{"formula": "YAgSi", "sg": "P-62m", "xc": "HSE06 hybrid DFT", "formation energy [eV/atom]": -0.7}
{"formula": "Y-Pd-Ag compound Y2PdAg", "sg": "P4/mmm, No. 123", "xc": "DFT (PBEsol)", "remark": "without LO-TO splitting", "highest zone-center phonon [cm-1]": 176}
{"formula": "LaAgAs (lanthanum silver arsenide)", "sg": "P63/mmc, No. 194", "xc": "DFT (PBEsol)", "lowest optical phonon at the zone centre (negative if imaginary) [cm⁻¹]": 54.60}
{"formula": "WNbS2Se2", "sg": "P-6m2, No. 187", "xc": "HSE06+D3(BJ)", "density of states within about 0.2 eV of the Fermi level [states/eV per atom]": 0.339}
{"formula": "Ca-Mg-Cd-Ga compound Ca6MgCd3Ga2", "sg": "I4mm, No. 107", "xc": "PBEsol+D3(BJ)", "remark": "doubtful: it includes the strain energy of another functional's geometry", "formation energy [eV/atom]": -0.3}
{"formula": "ZrIrCuIn", "sg": "F-43m", "xc": "DFT (PBEsol)", "elastic Debye temperature [K]": 249.6}
{"formula": "CuBiZrS4 (copper bismuth zirconium sulfide)", "sg": "Imma, No. 74", "xc": "r2SCAN meta-GGA", "remark": "without LO-TO splitting", "highest zone-center phonon [cm-1]": 337}
{"formula": "CdI2-type HfTe2", "xc": "rev-vdW-DF2", "density of states within about 0.2 eV of the Fermi level [states/eV per atom]": 0.212, "mean Fermi velocity [10⁵ m/s]": 3.928}
{"formula": "Au-Cu-Sn compound AuCu5Sn2", "sg": "Amm2, No. 38", "xc": "r2SCAN meta-GGA", "volume [Å³/atom]": 15}
{"formula": "Al", "sg": "Cmcm, No. 63", "xc": "r2SCAN meta-GGA", "volume [Å³/atom]": 17, "experiment": "Al (Fm-3m): volume 16.60 Å³/atom (diffraction)"}
{"formula": "GeSi3", "sg": "Pmma, No. 51", "case": "uniaxially strained by +1% along [100]", "xc": "r2SCAN meta-GGA", "longest distance from Si to its first shell of neighbours [Å]": 2.391, "mean transverse strain [%]": -0.198}
{"formula": "Cs4HgP2", "sg": "R-3m", "xc": "DFT (PBEsol)", "remark": "without LO-TO splitting", "highest zone-center phonon [cm-1]": 321}
{"formula": "MgIn2GeO6", "sg": "R3, No. 146", "xc": "DFT (PBEsol)", "formation energy [eV/atom]": -1.9}
{"formula": "RhScAl2S6", "sg": "R-3", "xc": "DFT (PBEsol)", "elastic constant C33 [GPa]": 116.9, "elastic constant C44 [GPa]": 53.60, "highest zone-centre vibration of the computed cell [cm⁻¹]": 391.1, "energy of mixing from RhAl3S6 and RhSc3S6 in the R-3 structure [meV/atom]": 26.60, "Poisson's ratio (Hill average)": 0.253, "longitudinal speed of sound in a polycrystal [km/s]": 6.315}
{"formula": "Ca2CoNiIn4", "sg": "Amm2", "xc": "MACE-MPA-0 (machine-learned potential)", "bulk modulus [GPa]": 51}
{"formula": "Hg5S2Se2Te", "sg": "R3m, No. 160", "xc": "r2SCAN+rVV10", "volume [Å³/atom]": 29}